Calculated properties

Within r2SCAN+rVV10, against HSE06's band edges, K at an interstitial site in AgGaMg₂Te₄ [#121] is found to have a donor transition level below the conduction band minimum of 0.54 eV and a depth of the defect's deepest level from the nearer band edge of 0.54 eV.

Within r2SCAN+rVV10, Ba₄O₉Ta₂ [#176] is found to have a mass per unit volume of 6.69 g/cm^3, an energy relative to the most stable decomposition products of 0 meV/atom and an E_coh per atom of 6.70 eV atom⁻¹.

Within HSE06 with spin-orbit coupling, altaite (lead telluride) is found to have a calculated band gap Eg of 0.19 eV. In the lab, it shows a band gap of 0.31 eV (direct).

Within DD-r2SCANH with spin-orbit coupling, AsC₃F₈N₃ [#15] is found to have an excess of the smallest direct bandgap over the fundamental bandgap at the DD-r2SCANH level of 0.00 eV.

Within RPBE, a (001)-oriented surface of wilkmanite (trinickel tetraselenide) is found to have a CO adsorption energy (RPBE) of -0.34 eV, a COOH adsorption energy (RPBE) of 0.34 eV and an E_ads(CO) − E_ads(COOH) (RPBE) of -0.69 eV.

C₅H₉ON [#14] was studied in r2SCAN+rVV10, where its self-trapping energy EST of a hole equals 0.342 eV and its self-trapped hole (STH) level above Ev equals 1.49 eV.

Within r2SCAN, AuBaSb [#194] is found to have an atomic volume of 31.3 Å^3/atom. In experiments on it, the volume is 30.26 Å³/atom (293 K, diffraction).

Within r2SCAN (on a learned potential's structures, which DFT didn't relax again where its forces were small, with any size correction from that potential's own relaxations), Au₂BaO₈Sr₄ [#139] is found to have an interstitial Cu migration barrier along the lowest-energy path of 1.36 eV.